crystal & space group & system & method & remark & V/N [Å3/atom] & expt. \\
\hline
MgCrF₄ & Cmmm, No. 65 & - & GGA-PBE & - & 12.2 & - \\
HfNb₂TiO₈ & Pm, No. 6 & -2.4% uniaxial strain along [100] & GGA-PBEsol & - & 11.5 & - \\
Fe₃Pd & P6̄m2, No. 187 & - & GGA-PBEsol & doubtful & 11.8 & Fe3Pd (Pm-3m): volume = 13.91 Å³/atom (diffraction) \\
PbCdTe₂ & P3m1, No. 156 & - & r²SCAN & - & 40.9 & - \\
MnCoSn₂ & Fm3̄m, No. 225 & -2.4% biaxial strain in the (111) plane & GGA-PBEsol & not the ground state & 14.9 & - \\
Sn₃HfTi₂O₉ & Cmmm, No. 65 & at 2 GPa & PET-MAD-S 1.6 (machine-learned potential) & - & 12.8 & - \\
AgGaSeTe & Cm, No. 8 & -0.8% uniaxial strain along [001] & r²SCAN & - & 23.3 & - \\
NbAs & I4₁md, No. 109 & +1.2% biaxial strain in the (001) plane & CHGNet 0.3.0 (machine-learned potential) & - & 17.9 & unstrained NbAs (I41md): volume = 17.39 Å³/atom (diffraction) \\
kesterite-type Cu₂HgSnSe₄ & - & -2% biaxial strain in the (001) plane & GGA-PBE & - & 25.2 & unstrained Cu2HgSnSe4 (I-42m): volume = 24.25 Å³/atom (diffraction) \\
ZrPtSe₄ & P2/m, No. 10 & at 0.5 GPa & r2SCAN+D3(BJ) & - & 23.0 & - \\
GdRh₂Pt₂ & Fddd, No. 70 & - & PBE+U & - & 19.3 & - \\
rock-salt LaN & Fm-3m & -1.2% uniaxial strain along [001] & GGA-PBEsol & - & 18.0 & unstrained LaN (Fm-3m): volume = 18.30 Å³/atom (diffraction) \\
ZrSn₂TiO₈ & I4̄, No. 82 & - & rigid-ion Morse (force field) & - & 11.2 & - \\
K₄AgAuP₂ & C2/m, No. 12 & C2/m order with 100% unlike pairs & PET-MAD-S 1.6 (machine-learned potential) & - & 27.8 & - \\
GaAlAs₂ & P3̄m1, No. 164 & - & r²SCAN & - & 18.7 & - \\
GaAlO₃ & Imma, No. 74 & - & GGA-PBEsol & - & 9.2 & - \\
KYZr2O6 & P4/mmm & - & PET-OMAD-S (machine-learned potential) & - & 13.5 & - \\
CuAl2-type Ta₂Ni & I4/mcm, No. 140 & - & r²SCAN & - & 15.5 & volume = 15.69 Å³/atom (diffraction) \\
Ga₂CO & P3m1, No. 156 & at 7.5 GPa & GGA-PBEsol & - & 11.9 & - \\
Ag₂PbSnS₅ & P3m1, No. 156 & - & vdW-DF-cx & - & 20.8 & - \\
TiSiO₄ & Pmma, No. 51 & - & rigid-ion Morse (force field) & - & 20.0 & - \\
FeNiB₂ & Amm2, No. 38 & +2% uniaxial strain along [010] & GGA-PBEsol & - & 7.8 & - \\
Co₂PtNi₉ & P4/mmm, No. 123 & - & EAM (force field) & - & 11.1 & - \\
TaP & I41md & -2.4% uniaxial strain along [100] & rSCAN & - & 15.6 & - \\